Computed values

LuAlTe₃ (Cmc2₁) was studied in HSE06+D3, where its volume equals 31.4 Å³/atom. Sc₈HfB₁₂N₂F (R3m) was studied in DFT-r2SCAN, where its volume equals 10.7 Å³/atom. As measured, Nb2O5 (C2/m) has a volume of 14.64 Å³/atom (diffraction). R-Nb2O5 (C2/m) was studied in rev-vdW-DF2, where its volume equals 14.1 Å³/atom. NaCu4O5 (I4/m) was studied in DFT-PBEsol, where its volume equals 9.5 Å³/atom. Within DFT-r2SCAN, Ca4Bi2Se (Fd-3m) is found to have a volume of 38.8 Å³/atom. When Ni(NO3)2 (Pa-3) is measured, the volume is 10.85 Å³/atom (diffraction). Within r²SCAN+U+rVV10, nickel nitrate (R3̄) is found to have a volume of 10.4 Å³/atom. Within r²SCAN+rVV10, Cu₂SiSe₃ (Cmc2₁) is found to have a volume of 20.4 Å³/atom. MgZrCl6 (P-31c) was studied in r²SCAN+rVV10, where its volume equals 25.4 Å³/atom.